First-principles data

hexagonal Laves phase Al₂Zr was studied in PBEsol, at 300 K with vibrations, where its volume at 300 K with vibrations by PBEsol equals 17.51 Å³ per atom.

Within PBEsol, at 300 K with vibrations, ThUPdPt5 (P4/mmm) is found to have a volume at 300 K with vibrations by PBEsol of 17.92 Å³ per atom.

CaGeN2 (I-42d) was studied in PBEsol, at 300 K with vibrations, where its volume at 300 K with vibrations by PBEsol equals 13.16 Å³ per atom.

Within PBEsol, at 300 K with vibrations, rhombohedral ordered Cs₀.₈K₀.₂F (R3̄m) is found to have a volume at 300 K with vibrations by PBEsol of 25.76 Å³ per atom.

Within PBEsol, at 300 K with vibrations, cubic AcCu₃O₁₂Tc₄ (Im3̄) is found to have a volume at 300 K with vibrations by PBEsol of 10.72 Å³ per atom.

Within PBEsol, at 300 K with vibrations, brannerite CdO₆V₂ is found to have a volume at 300 K with vibrations by PBEsol of 11.94 Å³ per atom. Experimentally, CdO6V2 (C2/m) has a volume of 12.01 Å³/atom (diffraction).

Within PBEsol, at 300 K with vibrations, monoclinic PScSe₄Th₂ (C2/c) is found to have a volume at 300 K with vibrations by PBEsol of 24.50 Å³ per atom.

orthorhombic CuNiYb₂ (Amm2) was studied in PBEsol, at 300 K with vibrations, where its volume at 300 K with vibrations by PBEsol equals 20.00 Å³ per atom.

Mg(ClO4)2 (P21/c) was studied in PBEsol, at 300 K with vibrations, where its volume at 300 K with vibrations by PBEsol equals 13.56 Å³ per atom. When it is measured, the volume is 12.82 Å³/atom (296 K, diffraction).

rhombohedral MgMo₂O₇ (R3̄) was studied in PBEsol, at 300 K with vibrations, where its volume at 300 K with vibrations by PBEsol equals 20.17 Å³ per atom. As measured, MgMo2O7 (P21/c) has a volume of 15.68 Å³/atom (diffraction).

cubic GaPtZn (F4̄3m) was studied in PBEsol, at 300 K with vibrations, where its volume at 300 K with vibrations by PBEsol equals 17.20 Å³ per atom.

Within PBEsol, at 300 K with vibrations, monoclinic Si (P2/m) is found to have a volume at 300 K with vibrations by PBEsol of 22.42 Å³ per atom. When Si (Fd-3m) is measured, the volume is 20.02 Å³/atom (diffraction).